HSE06 gives KFeF6 [R-3m] a volume of 15 Å³ per atom.
LDA gives MoN [P63/mmc] (uniaxially strained by +1% along [0001]) a volume of 10 Å³ per atom. In experiments on unstrained MoN (P63mc), the volume is 10.01 Å³/atom (diffraction).
SOGGA11 predicts that GeSnS2 [C2/m] has a volume of 21 Å³ per atom.
r2SCAN gives Sr3LaO4 [C2/m] a volume of 17 Å³ per atom.
rVV10 predicts that Sc2STeSe [P2/m] has a volume of 25 Å³ per atom.
HSE06 predicts that Heusler TiRu2Sn [Fm-3m] has a volume of 15 Å³ per atom.
LDA gives B1 CdSe a volume of 21 Å³ per atom. Experiment gives CdSe (P63mc) a volume of 28.05 Å³/atom (diffraction).
LDA predicts that Ca2Pd3Si [R-3m] has a volume of 17 Å³ per atom.
HSE12s predicts that LiK2AgO2 [I4/mmm] has a volume of 20 Å³ per atom.
LDA predicts that Pb3ZnS4 [Amm2] has a volume of 22 Å³ per atom.
PBEsol predicts that Lu2TaNbSe8 [P2] has a volume of 24 Å³ per atom.
rev-vdW-DF2 gives Sr6Cu2AuBi3 [Immm] a volume of 32 Å³ per atom.
PBEsol gives Mo2IrRh [P4/mmm] a volume of 14 Å³ per atom.
MACE-MPA-0 (machine-learned potential) gives BaPtIn5 [P4/mmm] a volume of 27 Å³ per atom.
r2SCAN predicts that ordered W0.625Mo0.375 [Pm] has a volume of 16 Å³ per atom.
r2SCAN gives PtCuAl2 [P-6m2] a volume of 14 Å³ per atom.
rVV10 predicts that ordered W0.5Mo0.5Se2 [R3m] has a volume of 21 Å³ per atom.
PBEsol gives ZrWMo2 [Fm-3m] a volume of 16 Å³ per atom.
PBEsol predicts that ScYN2 [Pmm2] has a volume of 13 Å³ per atom.
r²SCAN+rVV10 predicts that Mn2AlB2 MAB phase [Cmmm] has a volume of 9 Å³ per atom. In the lab, it shows a volume of 9.35 Å³/atom (diffraction).
r²SCAN+D3(BJ) predicts that HfSeTe [P3m1] has a volume of 28 Å³ per atom.
MACE-MPA-0 (machine-learned potential) predicts that Mg2BN2Cl [C2/c] has a volume of 15 Å³ per atom. Measurements on Mg2BN2Cl (Pbca) find a volume of 14.26 Å³/atom (diffraction).
PBEsol gives LaIn2BiTe3S [Pm] a volume of 32 Å³ per atom.
r2SCAN gives ordered Mo0.5W0.5O3 [P4/n] a volume of 14 Å³ per atom.
PET-OMat-S (machine-learned potential) gives MnPd2Ga [Fm-3m] a volume of 15 Å³ per atom.
rVV10 gives LaTiNO2 [I212121] a volume of 13 Å³ per atom.
PBEsol gives AgAlTe2 [Pmn21] (-0.8% (100) biaxial strain) a volume of 30 Å³ per atom. In experiments on unstrained AgAlTe2 (I-42d), the volume is 29.31 Å³/atom (diffraction).
HSE06 predicts that TiRuPdGa [I-4m2] has a volume of 14 Å³ per atom.
r2SCAN gives In3Ga2As4Bi [R3m] a volume of 28 Å³ per atom.
HSE06 gives Sn2Si2Ge [R3m] (-1.6% uniaxial strain along [0001]) a volume of 26 Å³ per atom.
PBEsol predicts that ZnGa2SnN4 [I-42m] has a volume of 12 Å³ per atom.
PET-MAD-S 1.6+D3(BJ) (machine-learned potential) gives Sr2AlNbO6 [Fm-3m] (+4.5% uniaxial strain along [111]) a volume of 12 Å³ per atom.